crystal; space group; case; functional; remark; result; experimental value
W2Se3Te; Imm2; -3.6% biaxial strain in the (010) plane; PBE+D3(BJ); -; calculated electronic band gap 0.31 eV; -
RuIrSi4; R-3m, #166; -; PBEsol; -; ΔEf -0.42 eV/atom; -
Na2LaYO4; C2/m, #12; [100] axis strained by -3%, remaining dimensions unchanged; PBE; -; me* 0.46 m0; -
Ga4SbAs3; P-43m; -; PET-OMAD-S (machine-learned potential); -; lowest zone-center optical phonon frequency (negative if imaginary) 68.11 cm⁻¹; -
bracewellite (HCrO2); -; -; r2SCAN; -; ΔEf -1.93 eV/atom; Cr2O3(H2O) (phase not stated): formation enthalpy = -358 kcal/mol, or -1.94 eV/atom (298 K)
RuNiSi4; R-3m, #166; -; SevenNet-0 (machine-learned potential); -; "G_Hill 3.42 GPa; Hill-averaged Young's modulus 10.18 GPa; C11 140.9 GPa; C12 136.4 GPa; C13 138.6 GPa; C33 167.9 GPa"; -
Ga8P3As2Sb3; P3m1, #156; -; PET-MAD-S 1.6 (machine-learned potential); -; volume 24.0 A^3/atom; -
Ta3WC2; P3m1, #156; -; r2SCAN; -; average DOS within approximately ±0.4 eV of the Fermi level 0.301 states/eV per atom; -
graphite (C); P63/mmc, #194; (0001)-plane biaxial strain: +2%; vdW-DF; doubtful; lowest zone-center optical phonon frequency (negative if imaginary) 45.80 cm⁻¹; -
ZrO2; P42/nmc, #137; uniaxially strained by +1% along [001]; CHGNet 0.3.0 (machine-learned potential); without LO-TO splitting; highest optical phonon frequency at Γ 587 cm⁻¹; unstrained ZrO2 (tetragonal, P42/nmc): highest zone-centre phonon = 648 cm⁻¹ (powder, Raman spectroscopy)
PbO; -; nanosheet, in the unit cell of SnO; PET-OMAD-S (machine-learned potential); -; frequency of the highest optical mode at Γ in the computed cell 479.6 cm⁻¹; -
NbPtS4; P2/m; -; GFN1-xTB (tight binding); doubtful: it relaxed to a cell whose proportions differ from the given one's by over 8%; lowest zone-center optical phonon frequency (negative if imaginary) -133.4 cm⁻¹; -
PbSnO3; P4mm, #99; -; PBE; -; "theoretical density 8.699 g/cm^3; average nearest-neighbor distance ⟨dNN⟩ 2.160 Å; a-axis length 4.128 Å; c-axis lattice parameter 4.189 Å; min. NN distance for Pb 2.589 Å"; PbSnO3 (phase not stated): density = 8.1 g/cm³
SnGe2S3; I4/mmm, #139; -; r2SCAN; doubtful: it includes the strain energy of another functional's geometry; ΔEf -0.21 eV/atom; -
MoSi2-type Au2Al; -; under 16 GPa; PBE+D3(BJ)-ATM; -; "average DOS within approximately ±0.2 eV of the Fermi level 0.222 states/eV per atom; Fermi velocity averaged over the Fermi surface 11.73 10⁵ m/s"; -
Cu2InAlO4; P-3m1, #164; -; LDA; without LO-TO splitting; highest optical phonon frequency at Γ 771 cm⁻¹; -
NiO; Fm-3m, #225; (001)-plane biaxial strain: +1.5%; TPSS; not the ground state; calculated electronic band gap 0.00 eV; unstrained NiO (rock salt, Fm-3m): band gap = 3.7 eV
Ti2Mo2CN; I-4m2, #119; under 12 GPa; PBE; -; volume 12.1 A^3/atom; -
CsSnF3; Pm-3m, #221; -; HSE06+D3(BJ); -; calculated electronic band gap 2.57 eV; -
InGaPBi; R3m, #160; -; PBEsol; -; average DOS within approximately ±0.2 eV of the Fermi level 0.050 states/eV per atom; -
ordered PdGe0.5Si0.5; Pmn21, #31; (001)-plane biaxial strain: +0.75%; PBE; -; "average DOS within approximately ±0.2 eV of the Fermi level 0.255 states/eV per atom; E_strain 0.978 meV per atom; ⟨σ∥⟩ (tension positive) 1.282 GPa"; -
MgPt3O6; Cmmm; -; vdW-DF; -; volume 12.0 A^3/atom; -
MgHg2N2; P-3m1, #164; -; PW91; -; "average DOS within approximately ±0.2 eV of the Fermi level 0.355 states/eV per atom; C11 136.5 GPa"; -
BaSnGe3O9; P-6c2; at 4 GPa; HSE06@PBE; -; calculated electronic band gap 5.03 eV; -